| compound | space group | system | experiment | method | remark | result |
|---|---|---|---|---|---|---|
| GeZnSi2O6 | P3m1 | - | - | DFT-LDA | doubtful: the gap is so narrow that the bands may be crossed or inverted | computed band gap 0.1 eV |
| SnTaO$_3$ | C2, monoclinic | -0.8% (100) biaxial strain | unstrained SnTaO3 (Pm-3m): volume 11.68 Å³/atom (diffraction) | PET-OMat-S (machine-learned potential) | - | volume 17 Å³ per atom |
| La$_2$Ni$_4$ZnGa$_3$ | P$\bar{4}$m2, tetragonal | - | - | MACE-MPA-0 (machine-learned potential) | - | elastic constant C11 120.4 GPa; elastic constant C12 36.94 GPa; elastic constant C13 69.15 GPa; elastic constant C33 97.24 GPa; elastic constant C44 -13.44 GPa |
| LuGaB$_2$O$_6$ | R$\bar{3}$, rhombohedral | - | - | DFT-LDA | - | hole mass (harmonic mean over directions) 1.850 m_e |
| AgGa$_2$S$_3$Br | Cm, monoclinic | - | - | PET-MAD-S 1.6 (machine-learned potential) | - | shear modulus (Hill average) 16.77 GPa; Young's modulus (Hill average) 43.43 GPa; Poisson's ratio (Hill average) 0.295; longitudinal speed of sound in a polycrystal 3.706 km/s; transverse speed of sound in a polycrystal 1.998 km/s; elastic Debye temperature 230.5 K |
| Mg3Pt3Ga2 | Immm | - | - | DFT-LDA | doubtful: it includes the strain energy of another functional's geometry | energy of formation -0.7 eV per atom |
| Be$_3$CdZn$_3$S$_7$ | R3m, rhombohedral | - | - | PET-OMAD-S (machine-learned potential) | - | energy of formation -0.8 eV per atom |
| ordered Sn$_{0.5}$Si$_3$Ge$_{2.5}$C | R3m, rhombohedral | 1.5 GPa | - | GFN1-xTB (tight binding) | - | density of states within about 0.4 eV of the Fermi level 0.112 states/eV per atom |